First-principles data

formula & space group & case & functional & remark & result & lab value \\
\hline
Ni6SnPb & Cmmm, no. 65 & - & AM05 & - & electronic DOS in a window of about ±0.4 eV centered on the Fermi energy 0.923 states/eV per atom; energy relative to the composition-weighted average of Ni3Sn and Ni3Pb in their I4/mmm forms 2.061 meV/atom & - \\
GeSe2 & C222, no. 21 & - & HSE06+D3(BJ) & - & average volume per atom 25.0 Å3/atom & - \\
Sn7C & Cm, no. 8 & - & PBEsol & - & electronic DOS in a window of about ±0.2 eV centered on the Fermi energy 0.259 states/eV per atom & - \\
YWO4 & Cmmm & - & r²SCAN & - & formation energy -2.82 eV atom⁻¹ & - \\
Li3VS2Se2 & Cmm2, no. 35 & - & HSE06 & - & calculated energy gap 2.69 eV & - \\
SrCa2NSb & P4/mmm, no. 123 & - & PBEsol & - & Voigt–Reuss–Hill shear modulus 48.23 GPa; polycrystalline Young's modulus (Hill) 113.2 GPa; C11 124.3 GPa; C12 33.25 GPa; C13 19.89 GPa & - \\
Ru2Pt & P-6m2 & - & HSEsol & - & minimum optical phonon frequency ω_min at the Γ point (imaginary modes negative) 62.15 1/cm & - \\
ordered In0.5Al0.5Sb & P-4m2, no. 115 & - & PET-OMAD-S (machine-learned potential) & - & minimum optical phonon frequency ω_min at the Γ point (imaginary modes negative) 41.40 1/cm & - \\
HfCuGa & P-6m2 & - & PET-OMat-S (machine-learned potential) & - & bulk modulus 124 GPa & - \\
cubic perovskite CsMgCl3 & Pm-3m & at 4 GPa & PBEsol & - & calculated energy gap 4.59 eV & CsMgCl3 (P63/mmc) at ambient pressure: band gap 8.5 eV \\
Cs2TeICl5 & I4mm & - & PBEsol & doubtful: the cell and its end members may not have kept one structure & energy relative to the composition-weighted average of Cs2TeI6 and Cs2TeCl6 in their Fm-3m forms 14.78 meV/atom & - \\
Co2C & Pnnm, no. 58 & ε_biax = -1.5% in the (001) plane & r²SCAN & without LO-TO splitting & top zone-centre optical mode 718 1/cm & - \\